The (100) surface of MnFe6 (space group C2/m) (10.1 Å film) was studied in CHGNet 0.3.0 (machine-learned potential), where its surface energy equals 1.61 J/m2.

Within r²SCAN, the (11-20) CdFPZn surface (space group P-6m2) (film thickness 8.1 Å) is found to have an ionization potential of 5.32 eV.

IrO₄Ti (space group Cmmm) was studied in MACE-MPA-0 (machine-learned potential) (remark: without LO-TO splitting), where its highest zone-center phonon equals 664 cm-1.

Within LDA, a neutral Al vacancy defect (next to 3 Cd and 1 Pt) in Al₈Cd₂NiPt (space group P2/m) (simulation box of 24 atoms) is found to have a density of states within about 0.4 eV of the Fermi level of 0.371 states/eV per atom.

NbSi₆Ta₂ (space group C222) was studied in PBEsol, where its density of states within about 0.2 eV of the Fermi level equals 0.370 states/eV per atom.

When bulk MoSe2 (P63/mmc) is measured, the smallest direct gap is 1.47 eV (single crystal, optical absorption). A nanosheet of 3R-molybdenum diselenide (5 ML) was studied in PBE+D3(BJ), where its theoretical smallest direct gap equals 1.250 eV.

When VO2 (P21/c) is measured, the work function is 4.81 eV. the (001) tetragonal rutile vanadium dioxide surface (film thickness 5.6 Å) was studied in LDA, where its work function equals 4.79 eV.

Within r²SCAN, N substituting for O (site 3 of 5) in Sc4Y2O9 (space group R3) (5.56% N) is found to have a net spin moment of the cell of 1 μB and a largest spin moment on one atom of 0.670 μB.

A neutral Al-on-As antisite defect (site 6 of 7) in ordered AlAs₀.₈₇₅Sb₀.₁₂₅ (space group Pm) (simulation box of 32 atoms) was studied in HSE06+D3(BJ) (remark: doubtful: the moment doesn't fit the electron count, so bands are partly filled on this k-mesh), where its theoretical widest gap near the Fermi level equals 0.936 eV, its theoretical gap between filled and empty levels equals 0.000 eV, its net spin moment of the cell equals 0.999 μB and its largest spin moment on one atom equals 0.083 μB.

In the lab, CoH (Fm-3m) shows an ordered moment of 1.3 μB (powder, for Co). CoH (cobalt monohydride) (space group Fm-3m) was studied in LDA (VWN), where its density of states within about 0.4 eV of the Fermi level equals 0.715 states/eV per atom, its spin polarisation near the Fermi level equals -54.88 % and its largest spin moment on one atom equals 1.150 μB.

Within r²SCAN, CNNb₄ (space group P2₁/m) is found to have a density of states within about 0.4 eV of the Fermi level of 0.411 states/eV per atom.

In experiments on LiAlSe2 (Pna21), the band gap is 3.6 eV (powder, optical band gap). LiAlSe₂ (lithium aluminum selenide) (space group R-3m) was studied in HSEsol, where its theoretical widest gap near the Fermi level equals 2.384 eV and its theoretical gap between filled and empty levels equals 2.384 eV.

Sc5InN6 (space group C2/m) was studied in PBEsol (remark: without LO-TO splitting), where its highest zone-center phonon equals 621 cm-1.

Within LDA, Cu₃Sn (space group P6₃/mmc) is found to have a density of states within about 0.4 eV of the Fermi level of 0.254 states/eV per atom.

Within AM05, NbB₂ (niobium diboride) (space group Cmmm) is found to have a density of states within about 0.4 eV of the Fermi level of 0.323 states/eV per atom.

Within HSE06, Cs3La3Si2I4 (space group Cc) is found to have a theoretical widest gap near the Fermi level of 1.028 eV and a theoretical gap between filled and empty levels of 1.028 eV.

As₂In₆P₃Sb (space group P31m) was studied in PET-MAD-S 1.6 (machine-learned potential), where its volume equals 28.0 Å³/atom.

Within PBE+D3, a nanosheet of ordered AlTe₀.₅Se₀.₂₅S₀.₂₅ is found to have an ionization potential of 5.57 eV.

the (110) rutile-type iridium oxide surface (film thickness 16.0 Å) was studied in SevenNet-0 (machine-learned potential), where its surface energy equals 0.94 J/m2.

Within r2SCAN+D3(BJ)-ATM, an Al dopant on a Si site in O₇ScSi₂Y (space group C2) (1 of 6 replaced) (remark: doubtful: it includes the strain energy of another functional's geometry) is found to have a substitution energy of 2.75 eV.

Within GFN1-xTB (tight binding), ordered Si₃.₅Ge₁.₅C₂ (space group R3m) (remark: doubtful: it relaxed to a cell whose proportions differ from the given one's by over 8%) is found to have a density of states within about 0.4 eV of the Fermi level of 0.114 states/eV per atom.

Within r²SCAN, O₃S₅Zr₄ (space group Pm) (remark: doubtful) is found to have an electron effective mass of 0.78 m_e.

Within PBE, a nanosheet of NbSSe (space group R3m) (thickness 1 layer) is found to have a density of states within about 0.2 eV of the Fermi level of 0.898 states/eV per atom.

A nanosheet of MoSTe (space group P3m1) (2 ML) was studied in PBE+D3(BJ), where its cleavage energy equals 0.66 J/m2.